DD-PBE0 predicts that Cs₃K₂AuAs₂ [R3̄m, no. 166] has a computed lowest direct bandgap of 1.888 eV.
HISS+SOC predicts that Sn₃Ge₂Si₇ [P3m1, no. 156] (+2% equibiaxial strain in (112̄0), other strain components zero) has a computed lowest direct bandgap of 0.709 eV.
r2SCAN predicts that Zn₅HgSSe₅ [R3, no. 146] (lattice fixed to that of Cd₅HgSSe₅) has a computed lowest direct bandgap of 0.741 eV.
SOGGA11 gives Ga₃Al₂P₄As [R3m, no. 160] a computed lowest direct bandgap of 1.334 eV.
DD-RSH-CAM predicts that C5H4P2O3Se2 [P-1] (at 2 GPa) has a computed lowest direct bandgap of 3.209 eV.
PBEsol gives CaAg₂S₂ [I4₁/amd, no. 141] a computed lowest direct bandgap of 1.579 eV.
GW (G₀W₀@HSE06) predicts that SnWO₅ [C2, no. 5] (+2% [010] uniaxial strain) has a computed lowest direct bandgap of 4.589 eV.
DD-RSH-CAM gives NaCaSbCl₆ [P312, no. 149] a computed lowest direct bandgap of 5.351 eV.
DD-PBE0 predicts that Li₂Ti₇Nb₆O₃₀ [P3, no. 143] (-4.5% [11̄00] uniaxial strain) has a computed lowest direct bandgap of 4.161 eV.
HSE06 predicts that B₇N₃P₃As [Imm2, no. 44] has a computed lowest direct bandgap of 1.202 eV.
PBE0@PBE gives Ba₂SnZr₃O₉ [P4/mmm, no. 123] a computed lowest direct bandgap of 5.043 eV.
When unstrained AgAlS2 (chalcopyrite, I-42d) is measured, the band gap is 3.13 eV. B1WC gives chalcopyrite silver aluminum disulfide (-2% (100) biaxial strain) a computed lowest direct bandgap of 3.081 eV.
PBEsol+D3(BJ) gives C4H12I4N2 [P-1] a computed lowest direct bandgap of 1.556 eV.
GW (G₀W₀@PBE) predicts that barium dicarbide (BaC₂) [C2/m, no. 12] has a computed lowest direct bandgap of 4.570 eV.
HSE06 gives In2Al5As4P3 [R3m] a computed lowest direct bandgap of 1.807 eV.
r2SCAN+rVV10 predicts that ZrTi₃O₈ [Pm, no. 6] (+2.4% [010] uniaxial strain) has a computed lowest direct bandgap of 2.942 eV.
HSE06+D3 predicts that W3S2Se2Te2 [P3m1] (at 1.5 GPa) has a computed lowest direct bandgap of 2.026 eV and a reciprocal of the direction-averaged inverse hole effective mass of 0.872 m0.
LDA predicts that C20H19NO4 [P-1] (-3.6% biaxial strain in the (010) plane, other dimensions held) has a computed lowest direct bandgap of 1.907 eV.
r2SCAN gives LuInC₃N₆ [R3, no. 146] a computed lowest direct bandgap of 3.282 eV.
HSE06 predicts that Pb₆MoW₃O₁₈ [R3, no. 146] (lattice fixed to that of Ba₆MoW₃O₁₈) has a computed lowest direct bandgap of 3.739 eV.
Experiment gives WS2 (P63/mmc) a smallest direct gap of 1.97 eV (roughly, as the A exciton's energy, at an unstated temperature, by spectroscopic ellipsometry, on exfoliated multilayer flakes). r2SCAN+rVV10 gives WS2 [P-6m2] (at 3 GPa) a computed lowest direct bandgap of 2.029 eV.
In the lab, unstrained YTaO4 (C2/c) shows a band gap of 5.0 eV (transmittance). TASK predicts that yttrium orthotantalate (YTaO₄) [Cmc2₁, no. 36] (+3% [001] uniaxial strain) has a computed lowest direct bandgap of 4.841 eV.
PBEsol predicts that ilmenite-type CuVO₃ [R3̄, no. 148] has a computed lowest direct bandgap of 0.693 eV.
PBEsol predicts that K2SiAs2 [Ibam] has a computed lowest direct bandgap of 1.285 eV.